Calculated properties

TiVCo2Bi2 [P-4m2] by PBEsol+DMFT → calculated Eg 0.00 eV
monoclinic Ge3SnC4 [Pm] by HSE06 → calculated Eg 0.00 eV
AgO [I41/a] by HSE06 → calculated Eg 0.91 eV [experiment: AgO (P21/c): band gap = 1.1 eV (upper end of a quoted experimental range)]
tetragonal Sr2SeH2 [I4/mmm], [110]–[001] shear strain: +6.75% by PBE0 → calculated Eg 3.82 eV
orthorhombic CuZn2Ge [Pmm2] by optB88-vdW → calculated Eg 0.00 eV
GaAl4PSb4 [R3m], +1% biaxial strain in the (0001) plane by HSEsol → calculated Eg 0.71 eV
tetragonal HfTi2AlB [P4/mmm], in the unit cell of HfTi2InB by r²SCAN+SOC → calculated Eg 0.00 eV
orthorhombic MgZnSe2 [Pmma] by GW (G0W0 from r²SCAN) → calculated Eg 3.04 eV
Ga2AlInAs3Sb [Cm], -1% biaxial strain in the (100) plane by HSEsol+SOC → calculated Eg 0.98 eV
tetragonal VMn2Zn [P4/mmm] by mBEEF (remark: doubtful) → calculated Eg 0.00 eV
tetragonal Ga8NP7 [P-4m2], in the unit cell of Al8NP7 by GW (G0W0 from r²SCAN) → calculated Eg 1.46 eV
orthorhombic SnO [Pca21] by HSE06 → calculated Eg 2.26 eV [experiment: SnO (P4/nmm): band gap = 0.7 eV (indirect, approximate)]
monoclinic Ba2AgAuO4 [C2/m] by r²SCAN+D4 → calculated Eg 0.94 eV
monoclinic SbNO [Cc] by r²SCAN+rVV10 → calculated Eg 1.68 eV
scheelite-type LuVO4 [I41/a], at 5 GPa by HSE06 → calculated Eg 4.35 eV [experiment: LuVO4 (I41/amd) at ambient pressure: band gap = 3.87 eV (luminescence excitation spectra)]
wurtzite BAs by GLLB-SC → calculated Eg 1.64 eV [experiment: BAs (cubic, F-43m): band gap = 1.81 eV]
BaC2N2Se2 [C2/c] by evGW0@r²SCAN → calculated Eg 6.17 eV
cubic LiScAuAl [F-43m] by HSE06 → calculated Eg 0.63 eV
triclinic SiAsS [P-1], -1.2% axial strain in the [100] direction by DD-r²SCANH → calculated Eg 2.36 eV
ZrTiS4Br3Cl [P1] by HSE06+D3(BJ) → calculated Eg 1.98 eV
trigonal GaAlN2 [P3m1], +2.4% equibiaxial strain in (10-10) by BEEF-vdW → calculated Eg 2.32 eV
hexagonal Hf2S [P63/mmc], +1.5% equibiaxial strain in (0001) by GW (G0W0 from PBEsol) → calculated Eg 0.00 eV
monoclinic Sr2Ag2S2Se [C2/m] by r²SCAN+D3(BJ) → calculated Eg 1.42 eV
tetragonal Al2PAs [P-4m2], at 2 GPa by HSE12s → calculated Eg 1.85 eV
cubic Ni3Sb [Pm-3m] by r²SCAN+SOC → calculated Eg 0.00 eV
rhombohedral MgScAlO4 [R3m] by evGW@r²SCAN → calculated Eg 7.34 eV
orthorhombic VPd2 [Immm], -2.4% axial strain in the [001] direction by HSE06 → calculated Eg 0.00 eV
rhombohedral AlBP2 [R3m], -1% axial strain in the [0001] direction by r²SCANh → calculated Eg 1.42 eV
monoclinic Ca6S5Se [C2/m], -3% axial strain in the [100] direction by HISS → calculated Eg 3.62 eV
tetragonal Cu2AlBSe4 [I-4] by GW (G0W0 from r²SCAN) → calculated Eg 2.28 eV
tetragonal MgCu2GeSe4 [I-42m], -3% axial strain in the [001] direction by HSE06 → calculated Eg 1.34 eV
orthorhombic Ag2CuAl [Pmmm] by PBEsol → calculated Eg 0.00 eV